MnCo5Ga4 [P4/mmm]
functional: HSE06 hybrid DFT
calculated energy band gap: 0.0 eV

MnTa2 [I4/mmm], neutral Ta vacancy, supercell of 27 atoms
functional: r2SCAN-L
density of electronic states g(E) within roughly 0.4 eV on either side of the Fermi level: 0.714 states/eV per atom

Ga8Se3S5 [P3m1], neutral S-on-Se antisite (site 3 of 3), 48-atom cell, from the pure elements
functional: r2SCAN-L
remark: doubtful: it includes the strain energy of another functional's geometry
formation energy E_f: -0.3 eV

CuAu3 [P63/mmc]
functional: WC
density of electronic states g(E) within roughly 0.2 eV on either side of the Fermi level: 0.317 states/eV per atom

IrPtSn4 [P4/mmm], (101) surface, 3.7 Å film
functional: DFT (PBEsol)
vacuum work function: 4.1 eV

CdPbAs2 [I-42d], neutral As-on-Cd antisite, 32-atom cell, from the pure elements
functional: MACE-MPA-0 (machine-learned potential)
formation energy E_f: 0.7 eV

Cd2Hg3STe4 [Cm], neutral Cd vacancy (next to 3 S and 1 Te), 30-atom cell, from the pure elements
functional: r2SCAN meta-GGA
remark: doubtful
formation energy E_f: 2.7 eV

HfBeSi [P63/mmc], Ge substitutional on Si, site fraction 1/24
functional: r2SCAN meta-GGA
length of lattice vector a: 3.700 Å
c: 7.103 Å
average of the 3 shortest interatomic distances from the doping site: 2.158 Å
relative change in volume per atom: 0.182 %

GeSeTe [C2/m]
functional: vdW-DF3-opt2
remark: doubtful: it includes the strain energy of another functional's geometry
formation energy from the elements: -0.1 eV/atom

CaHfS3 [Pnma]
functional: HSEsol
calculated minimum direct band gap: 2.196 eV

Tl2Pd [I4/mcm], (101) slab, 4.4 Å thick layer
functional: r2SCAN meta-GGA
surface energy: 0.6 J/m²

In2GaAlTe4 [C2], (100) surface, 7.0 Å film
functional: DFT (PBEsol)
EA: 4.2 eV

Cu5Pt3 [R-3m], neutral Pt vacancy, 32-atom cell, Cu-rich growth conditions
functional: HSE06 hybrid DFT
remark: doubtful: it includes the strain energy of another functional's geometry
formation energy E_f: 1.5 eV

InAgAuCa [F-43m]
functional: r2SCAN+rVV10
density of electronic states g(E) within roughly 0.2 eV on either side of the Fermi level: 0.379 states/eV per atom
Fermi velocity averaged over the Fermi surface: 9.157 10⁵ m/s

Mo2Ta2S5Se3 [P3m1], neutral Se vacancy (site 2 of 3), 48-atom cell, μi = μi(pure element)
functional: PET-OMat-S (machine-learned potential)
remark: doubtful: it includes the strain energy of another functional's geometry
formation energy E_f: 2.9 eV

Pd2SrAsP3 [Imm2]
functional: MACE-MPA-0 (machine-learned potential)
maximum zone-centre phonon frequency ω_max of the modelled cell: 405.7 1/cm

kesterite copper zinc tin selenide [I-4]
functional: DFT (PBEsol)
calculated largest spacing between adjacent energy levels near the Fermi level: 0.233 eV
calculated E_LUMO − E_HOMO: 0.020 eV
observed: band gap 0.93 eV (tetragonal (kesterite or stannite), 300 K, spectroscopic ellipsometry)

Al3Ga2As5 [C2], neutral Al vacancy (site 1 of 2), 40-atom cell, μi = μi(pure element)
functional: HSE06 hybrid DFT
remark: doubtful: it includes the strain energy of another functional's geometry
formation energy E_f: 4.7 eV

CuTi5Sb2 [C2/c], Fe substitutional on Cu, site fraction 1/4
functional: r2SCAN meta-GGA
density of electronic states g(E) within roughly 0.4 eV on either side of the Fermi level: 1.065 states/eV per atom

ZnMg2O3 [P4/nmm], (001) slab, 12.7 Å thick layer
functional: SevenNet-l3i5 (machine-learned potential)
surface energy: 0.6 J/m²

Y4Co4Ga [C2/m]
functional: r2SCAN meta-GGA
density of electronic states g(E) within roughly 0.2 eV on either side of the Fermi level: 0.947 states/eV per atom

AlCs2H5 [P4/mmm]
functional: DFT-LDA
VRH shear modulus G: 18.97 GPa
modulus of elasticity (Hill average): 45.23 GPa
C11: 51.39 GPa
C12: -0.18 GPa
C13: 15.13 GPa
C33: 64.01 GPa

copper germanium sulphide [Imm2], O substitutional on S (next to 2 Cu and 2 Ge), site fraction 1/15
functional: HSE06 hybrid DFT
density of electronic states g(E) within roughly 0.4 eV on either side of the Fermi level: 0.025 states/eV per atom

Al2CuNiPt2 [R3m], neutral Cu vacancy, supercell of 24 atoms
functional: DFT (PBEsol)
density of electronic states g(E) within roughly 0.4 eV on either side of the Fermi level: 0.588 states/eV per atom